{"formula": "Sc3Ti13C8", "sg": "R-3m", "xc": "r2SCAN", "shear modulus μ [GPa]": 77, "tensile modulus [GPa]": 194}
{"formula": "rhombohedral ZnSmAsO", "sg": "R-3m", "xc": "HSE06", "remark": "4f levels left out", "calculated direct gap E_g^dir [eV]": 1.70, "calculated electronic band gap E_g with SOC included [eV]": 1.45, "experimental value": "ZnSmAsO (P4/nmm): band gap = 1.9 eV (optical)"}
{"formula": "cubic Ir2MgSc", "sg": "Fm-3m", "xc": "r2SCAN", "volumetric mass density [g cm⁻³]": 12.03, "E_hull (compound itself excluded from the hull) [meV per atom]": 10, "cohesive energy [eV/atom]": 5.76, "density of states at the Fermi energy [per eV per atom]": 0.40}
{"formula": "hexagonal Cu2ZrAs2(0001) surface", "sg": "P63/mmc", "xc": "RPBE", "ΔE_H (RPBE) [eV]": 0.43, "CO adsorption energy using the revised PBE functional of Hammer, Hansen and Nørskov [eV]": -0.14, "relative adsorption energy E_ad(H) − E_ad(CO) at the RPBE level [eV]": 0.57}
{"formula": "Li2SrC3", "sg": "I4/mmm", "xc": "r2SCAN", "E_hull (compound itself excluded from the hull) [meV per atom]": -51}
{"formula": "Cu4Be", "sg": "P21/m", "case": "(11-2) surface, slab: large", "xc": "the study of adsorption in BEEF-vdW (on RPBE's structures)", "BEEF-vdW ensemble spread of the Cl* binding energy [eV]": 0.17, "standard deviation σ_BEEF of the binding energy of adsorbed OH [eV]": 0.34, "σ_BEEF-vdW(ΔE_ads(Cl) − ΔE_ads(OH)) [eV]": 0.24}
{"formula": "Rb13LiAg7Tb7Cl42", "sg": "R3", "xc": "r²SCAN+rVV10", "volumetric mass density [g cm⁻³]": 3.73, "E_hull (compound itself excluded from the hull) [meV per atom]": 30}
{"formula": "orthorhombic Be2Zn2SeS3", "sg": "Pmn21", "xc": "r2SCAN", "bulk elastic modulus [GPa]": 82}
{"formula": "tetragonal Al5Ga4Sb9", "sg": "I-4m2", "xc": "r²SCAN+rVV10", "average volume per atom [Å3/atom]": 28.9}
{"formula": "Ga5As3Te3", "sg": "P31m", "xc": "r2SCAN", "volumetric mass density [g cm⁻³]": 5.42, "E_hull (compound itself excluded from the hull) [meV per atom]": 55, "cohesive energy [eV/atom]": 3.07}
{"formula": "Sr2MnFe3As4", "sg": "P42/mcm", "case": "(113) surface", "xc": "r2SCAN", "specific surface energy [J/m²]": 0.67}
{"formula": "FeRuIrGe", "sg": "P21/m", "case": "(210) surface", "xc": "r2SCAN", "specific surface energy [J/m²]": 1.86}
{"formula": "GaN", "sg": "P63/mmc", "xc": "HSE06", "calculated band-gap energy [eV]": 2.67, "experimental value": "GaN (hexagonal, P63mc): band gap = 3.5 eV (0 K)"}
{"formula": "monoclinic lead monosulfide (PbS)", "sg": "C2/c", "xc": "r²SCAN+rVV10", "volumetric mass density [g cm⁻³]": 7.45, "E_hull (compound itself excluded from the hull) [meV per atom]": 39, "cohesive energy [eV/atom]": 3.72, "experimental value": "PbS (Fm-3m): cohesive energy = 570 kJ/mol, or 2.95 eV per atom (heats of formation); PbS (galena, Fm-3m): density = 7.4 g/cm³"}
{"formula": "orthorhombic Nb2TiBa2Cs2O10", "sg": "Cmcm", "case": "temperature: 300", "xc": "Boltzmann equation in r²SCAN", "mean κ_lat at T = 300 K obtained by solving the phonon Boltzmann equation with r2SCAN force constants [W/(m·K)]": 2.85, "κ_lat along the lowest-conductivity axis (T = 300 K, BTE, r²SCAN) [W/(m·K)]": 0.98, "ratio of maximum to minimum directional lattice thermal conductivity at 300 K from the Boltzmann transport equation with the r2SCAN functional": 3.92, "⟨Γ/ω⟩ (phonon BTE, r2SCAN, 300 K) [%]": 2.68, "coherence fraction κ_C/(κ_P + κ_C) at 300 K from r2SCAN BTE calculations [%]": 11.59}
{"formula": "Heusler Rh2MnSn", "sg": "Fm-3m", "case": "(221) surface", "xc": "r2SCAN", "specific surface energy [J/m²]": 1.78}
{"formula": "cubic Ni2WV3N(111) surface", "sg": "Fd-3m", "case": "no spin", "xc": "r2SCAN", "specific surface energy [J/m²]": 2.75}
{"formula": "rhombohedral AlScAc2O6", "sg": "R-3", "xc": "r²SCAN with spin-orbit coupling", "VBM spin splitting (r2SCAN) [meV]": 0.000, "linear spin-splitting coefficient at the valence band maximum (r2SCAN) [eV Å]": 0.00, "Rashba contribution to the spin texture at the valence band edge (r2SCAN) [%]": 0.00, "r2SCAN spin splitting at the conduction band minimum [meV]": 0.000, "linear spin-splitting coefficient at the conduction band minimum (r2SCAN) [eV Å]": 0.00}
{"formula": "trigonal AlGaTc", "sg": "P3212", "xc": "RPBE", "ΔE_C (RPBE) [eV]": 2.05}
{"formula": "monoclinic Ir2FeLa2", "sg": "C2/c", "xc": "r2SCAN", "maximum local magnetic moment [μB]": 3.08, "magnetization [T]": 0.00, "magnitude of the spin polarization at the Fermi level [%]": 0.00, "E(lowest non-FM order) − E(FM) [meV per magnetic atom]": -23.2}
{"formula": "Na2Sr7O8", "sg": "P-3m1", "xc": "r²SCAN+rVV10", "bulk elastic modulus [GPa]": 88}
{"formula": "rhombohedral neodymium aluminum oxide (NdAlO3)", "sg": "R-3c", "xc": "HSE06", "remark": "4f levels left out", "calculated band-gap energy [eV]": 5.81}
{"formula": "hexagonal TaTl3O4", "sg": "P63", "xc": "r2SCAN", "volumetric mass density [g cm⁻³]": 7.21, "E_hull (compound itself excluded from the hull) [meV per atom]": 50, "cohesive energy [eV/atom]": 4.96}
{"formula": "rhombohedral CoTa(0001) surface", "sg": "R-3m", "xc": "r2SCAN", "r2SCAN-calculated fluorine adsorption energy ΔE_F [eV]": -1.98}
{"formula": "monoclinic thorium orthogermanate (ThGeO4)", "sg": "P21/c", "xc": "HSE06", "magnetization M [μB per atom]": 0.00}
{"formula": "orthorhombic VAuO3", "sg": "Pbcm", "xc": "r2SCAN", "magnetization M [μB per atom]": 0.00}
{"formula": "Ruddlesden–Popper SnCs2I2Cl2", "sg": "I4/mmm", "xc": "r²SCAN+rVV10", "shear modulus μ [GPa]": 7, "tensile modulus [GPa]": 18}
{"formula": "A15 Mo3Al", "sg": "Pm-3n", "xc": "PBEsol", "magnetization M [μB per atom]": 0.00}
{"formula": "monoclinic TcWTa2Y12O28", "sg": "P2", "xc": "r2SCAN", "shear modulus μ [GPa]": 86, "tensile modulus [GPa]": 216}
{"formula": "hexagonal SrSi4O9", "sg": "P-6c2", "xc": "derived from a search for surface states (r²SCAN)", "remark": "a learned potential puts a cut that couldn't be used 0.57 J/m² lower", "bulk bandgap retention at the surface with a semilocal functional [%]": 63}
{"formula": "monoclinic Ga2Cu2Li4Cs4Se5S3", "sg": "C2", "xc": "a fit to the RPA's screening (on r²SCAN's bands)", "range-separation parameter of the model dielectric function [Å⁻¹]": 1.20}
{"formula": "tetragonal Na2CaO4", "sg": "I-42d", "xc": "HSE06", "calculated direct gap E_g^dir [eV]": 4.36, "volumetric mass density [g cm⁻³]": 2.62, "E_hull (compound itself excluded from the hull) [meV per atom]": 14}